PSe [P21/c], temperature: 300, carriers: electrons, doping: 19 by AMSET in r2SCAN with spin-orbit coupling -> AMSET electron drift mobility at room temperature 42 cm²/(V s), AMSET-predicted Seebeck coefficient α at room temperature for 10¹⁹ cm⁻³ electron doping -419 μV K⁻¹, AMSET power factor at room temperature and optimal electron doping 12.2 μW/(cm K²)
Ac3 P2 S1(001) surface [Immm, #71] by DFT (PBEsol) -> surface energy 0.91 J m-2
O6 Pb1 Ti2 [C2/m, #12] by G0W0 from r2SCAN (with r2SCAN's spin-orbit coupling added) -> theoretical lowest direct G₀W₀ quasiparticle gap including SOC 2.51 eV, theoretical G₀W₀+SOC gap difference Eg(direct) − Eg(fundamental) 0.21 eV
As12 Be8 P4 Si7 W1 [P1, #1] by hybrid DFT (HSE06) -> theoretical band gap Eg 1.02 eV
Cu1 O2 Rb1 [Cmcm, #63] by DFT (r2SCAN) -> mean atomic volume 19.4 Å^3/atom; vs measured: volume = 19.50 Å³/atom (diffraction)
B8 Nb1 P8 Si15 [C2, #5] by r2SCANh -> net magnetization 0.00 μB per atom
Al3 C6 Zr4 [P63/mmc, #194] by DFT (r2SCAN) -> mean atomic volume 12.3 Å^3/atom
Bi1 Cu5 Y12 [Immm, #71] by DFT (r2SCAN) -> theoretical density 5.59 g/cc, signed distance to the hull of all other phases (positive above) 21 meV atom⁻¹, cohesive energy Ec 4.20 eV per atom, density of states at the Fermi energy 0.79 per eV per atom
Ba1 Ga2 Ir3(10-11) surface [P6/mmm, #191] by DFT (r2SCAN) -> surface energy 1.40 J m-2
α-MoSi2 [I4/mmm], (110) surface, slab: large by RPBE -> adsorption energy of atomic nitrogen at the GGA-RPBE level -0.82 eV, adsorption energy of atomic oxygen at the GGA-RPBE level -0.58 eV, RPBE adsorption energy difference E_ads(N) − E_ads(O) -0.236 eV
VFe6Ge [P4/mmm] by DFT (r2SCAN) -> E_form -0.07 eV per atom
In1 Ni2 Zr2(310) surface [P4/mbm, #127], spin-unpolarized by DFT (r2SCAN) -> work function 4.10 eV
Mg2PdCd2 [I4/mmm] by DFT (r2SCAN) -> mean atomic volume 18.7 Å^3/atom
Cu1 Se1 Te1(210) surface [P213, #198] by r2SCAN+rVV10 -> surface energy 0.49 J m-2
Li15 Pb4(111) surface [I-43d, #220] by DFT (r2SCAN) (remark: on the Li3Pb side of (111), with the saddle 0.02 eV below the gas) -> DFT-r2SCAN reaction barrier for NH3 dissociation starting from the free molecule and clean surface 0.00 eV
Ta3Si [P42/n], (101) surface by DFT (r2SCAN) -> surface energy 2.85 J m-2